[DFT (r2SCAN)] PbMgSi2O6 (C2/c, monoclinic): theoretical smallest direct gap = 4.38 eV
[hybrid DFT (HSE06)] indium(II) selenide (InSe) (Pnma, orthorhombic): theoretical smallest direct gap = 2.04 eV; vs lab value: InSe (layered): smallest direct gap = 1.42 eV (optical)
[hybrid DFT (HSE06)] rutile-type zirconium(IV) oxide: theoretical smallest direct gap = 5.28 eV, bandgap calculated with spin–orbit coupling (SOC) = 5.24 eV, density = 5.35 g/cm³, energy relative to the most stable decomposition products = 51 meV/atom; vs lab value: ZrO2 (monoclinic, P21/c): smallest direct gap = 5.3 eV (electron energy loss spectroscopy); ZrO2 (phase not stated): band gap = 5.7 eV (approximate), density = 5.76 g/cm³
[hybrid DFT (HSE06)] LaWB4 (Pbam, orthorhombic): theoretical smallest direct gap = 0.50 eV
[hybrid DFT (HSE06)] TbInF4 (P3m1, trigonal) (remark: 4f levels left out): theoretical smallest direct gap = 3.77 eV
[DFT (r2SCAN)] AlSnF5 (P21/c, monoclinic): theoretical smallest direct gap = 5.15 eV
[DFT (r2SCAN)] LiSi3B6 (Cmce, orthorhombic): theoretical smallest direct gap = 2.16 eV
[DFT (r2SCAN)] Sc2TiS5 (C2, monoclinic): theoretical smallest direct gap = 1.32 eV